Calculated properties

- In4PBi3 (P-43m), with the lattice vectors of In4AsBi3: optB88-vdW theoretical band gap 0.00 eV
- NbRh (P2/m): r²SCAN theoretical band gap 0.00 eV [measured: NbRh (L1_0, P4/mmm): band gap = 0 eV (a metal, no gap)]
- CuSnO3 (Pnma): HSE06 (remark: doubtful) theoretical band gap 2.71 eV
- Cd2GaPN4 (Pmn21): HSE06 theoretical band gap 2.04 eV
- Cs3RbCu2P2 (Pm), -3.6% biaxial strain in the (100) plane, other dimensions held: PBEsol theoretical band gap 0.61 eV
- TeO2 (Fdd2), sheared by +1.5% between the [100] and [010] axes: r²SCAN theoretical band gap 3.53 eV [measured: unstrained TeO2 (P41212): optical gap = 3.5 eV]
- 3R-AgGaO2: RS-DDH theoretical band gap 2.23 eV [measured: band gap = 2.5 eV (3-layer polytype, powder, diffuse reflectance)]
- Cu2ZrS3 (C2/m): PBEsol theoretical band gap 0.41 eV